First-principles data

formula & space group & system & theory & result & experimental value \\
\hline
wurtz-stannite AgCd$_2$GaS$_4$ & - & -4.5% biaxial strain in the (001) plane & r2SCAN meta-GGA & lattice constant a 7.808 Å; b lattice parameter 6.617 Å; c 6.908 Å; mass density 4.938 g/cm3; avg. NN distance r$_{NN}$ 2.347 Å; distance from sulfur to the closest atom in its first coordination shell 2.254 Å & AgCd2GaS4 (Pmn21): a = 8.139, b = 6.939, c = 6.601 Å (on the paper's own axes); unstrained AgCd2GaS4 (orthorhombic, Pmn21): density 4.726 g/cm³ (X-ray density) \\
Al2 As2 In3 P3 & R3m, No. 160 & at 2 GPa & r2SCAN meta-GGA & lattice constant a 4.069 Å; c 50.03 Å; mass density 4.452 g/cm3; avg. NN distance r$_{NN}$ 2.462 Å; distance from phosphorus to the closest atom in its first coordination shell 2.339 Å; longest P bond length in the first coordination shell 2.547 Å & - \\
MgCd3Se2Te2 & Cmm2 & - & r2SCAN meta-GGA & lattice constant a 8.933 Å; b lattice parameter 8.940 Å; c 6.290 Å; mass density 5.122 g/cm3; avg. NN distance r$_{NN}$ 2.676 Å & - \\
Al1 Cu3 Pt2 Ta1 Ti1 & Pmm2, No. 25 & -2% biaxial strain in the (001) plane & r2SCAN meta-GGA & lattice constant a 3.783 Å; b lattice parameter 3.828 Å; c 7.803 Å; mass density 12.29 g/cm3; avg. NN distance r$_{NN}$ 2.597 Å; distance from aluminum to the closest atom in its first coordination shell 2.577 Å & - \\
LaY2Co4Ga2 & C2/m & - & r2SCAN meta-GGA & lattice constant a 10.27 Å; b lattice parameter 4.181 Å; c 7.998 Å; mass density 6.811 g/cm3; avg. NN distance r$_{NN}$ 2.554 Å; angle between the a and c axes of the conventional cell 100.8 degrees & - \\
Al4 Ga2 In1 N10 Sc3 & C2, No. 5 & - & HSE06 hybrid DFT & lattice constant a 4.586 Å; b lattice parameter 23.19 Å; c 4.585 Å; mass density 4.339 g/cm3; avg. NN distance r$_{NN}$ 1.970 Å; angle between the a and c axes of the conventional cell 90.05 degrees & - \\
La-Ga-Al compound LaGa$_6$Al & P4/mmm, No. 123 & +1% uniaxial strain along [110] & r2SCAN meta-GGA & lattice constant a 4.662 Å; c 7.324 Å; mass density 6.095 g/cm3; avg. NN distance r$_{NN}$ 2.652 Å; distance from aluminum to the closest atom in its first coordination shell 2.666 Å; longest Al bond length in the first coordination shell 2.666 Å & - \\
ordered Si$_{0.5}$Ge$_{0.25}$Sn$_{0.25}$ & P2/m, No. 10 & - & r2SCAN meta-GGA & lattice constant a 7.068 Å; b lattice parameter 4.076 Å; c 7.109 Å; mass density 4.257 g/cm3; avg. NN distance r$_{NN}$ 2.458 Å; angle between the a and c axes of the conventional cell 109.5 degrees & - \\
CsCl-type PdIn & - & - & r2SCAN meta-GGA & lattice constant a 3.267 Å; mass density 10.54 g/cm3; avg. NN distance r$_{NN}$ 2.829 Å; shortest Pd nearest-neighbor distance 2.829 Å & a = 3.25 Å (B2) \\
6R-TaS$_2$ & - & - & r2SCAN+D3(BJ) & lattice constant a 3.342 Å; c 35.72 Å; mass density 7.070 g/cm3; avg. NN distance r$_{NN}$ 2.464 Å; distance from sulfur to the closest atom in its first coordination shell 2.459 Å; longest S bond length in the first coordination shell 2.472 Å & a = 3.34 Å (6R); TaS2 (phase not stated): density 6.86 g/cm³ \\
Zr3TiO8 & I-42m & -0.8% biaxial strain in the (001) plane & HSE06 hybrid DFT & lattice constant a 4.986 Å; c 10.48 Å; mass density 5.731 g/cm3; avg. NN distance r$_{NN}$ 1.967 Å; distance from titanium to the closest atom in its first coordination shell 1.840 Å; longest Ti bond length in the first coordination shell 1.840 Å & - \\
Pd1 Se3 Sn1 Te1 & P2$_1$, No. 4 & +1% uniaxial strain along [010] & r2SCAN meta-GGA & lattice constant a 6.564 Å; b lattice parameter 6.217 Å; c 7.882 Å; mass density 6.089 g/cm3; avg. NN distance r$_{NN}$ 2.551 Å; distance from palladium to the closest atom in its first coordination shell 2.460 Å & - \\
MnPtNi2 & P4/mmm & at 2.5 GPa & r2SCAN meta-GGA & lattice constant a 3.674 Å; c 3.672 Å; mass density 12.31 g/cm3; avg. NN distance r$_{NN}$ 2.597 Å; average Ni-site bond length (12 nearest neighbors) 2.597 Å & - \\
hafnium iron copper phosphide (Hf$_4$FeCuP$_2$) & Pm, No. 6 & +3% uniaxial strain along [001] & r2SCAN meta-GGA & lattice constant a 5.160 Å; b lattice parameter 3.522 Å; c 7.663 Å; mass density 11.32 g/cm3; avg. NN distance r$_{NN}$ 2.473 Å; distance from hafnium to the closest atom in its first coordination shell 2.582 Å & - \\
barium bismuth aluminum oxide (BaBi$_2$Al$_2$O$_7$) & R32, No. 155 & - & HSE06 hybrid DFT & lattice constant a 5.525 Å; c 24.26 Å; mass density 5.604 g/cm3; avg. NN distance r$_{NN}$ 1.891 Å & - \\
titanium molybdenum germanide (TiMo$_5$Ge$_2$) & P-4m2, No. 115 & at 4 GPa & r2SCAN meta-GGA & lattice constant a 4.937 Å; c 4.867 Å; mass density 9.421 g/cm3; avg. NN distance r$_{NN}$ 2.517 Å; distance from molybdenum to the closest atom in its first coordination shell 2.433 Å; longest Mo bond length in the first coordination shell 3.024 Å & - \\